First-principles data

compound  symmetry  case  theory  volume [Å³ per atom]  experiment
Ti3MoAl2  P-3m1  -  PET-MAD-S 1.6 (machine-learned potential)  15.9  -
trigonal GaRbSbH  P3m1  -  LDA  24.5  -
rhombohedral Sn4CuPd2  R-3m  at p = 4 GPa  r2SCAN  20.0  -
orthorhombic VCa2O3  Immm  -  r²SCAN+D3(BJ)  12.1  -
orthorhombic CuMgCsSe2  Cmme  -  WC  27.7  -
orthorhombic SiS2  -  -  PET-OMat-S+D3(BJ) (machine-learned potential)  23.8  volume 24.96 Å³/atom (diffraction)
hexagonal Al3Co2Nb3  P-62m  -  PBEsol  15.0  -
trigonal ordered Cd0.75Mg0.25Se0.5Te0.5  P3m1  -  r2SCAN  31.6  -
HfZrTiS6  P3m1  +0.75% uniaxial strain along [11-20]  rVV10  21.9  -
LaAlSn  P-6m2  -  PET-OMat-S (machine-learned potential)  26.8  -
hexagonal Pt2Te  P63/mmc  ε_[1-100] = +1.5%, uniaxial  r2SCAN  19.6  -
Ba2Zn2AsSbF2  P4mm  -1% uniaxial strain along [100]  GAM  24.3  -
AuSe2  P63/mmc  -  HSE06  24.5  -
tetragonal YLa2Mg  P4mm  biaxially strained by -1.6% in the (001) plane  r2SCAN  32.6  -
orthorhombic WRuO5  Amm2  -  r2SCAN  12.8  -
MgCd5S6  C222  -  PBEsol  24.3  -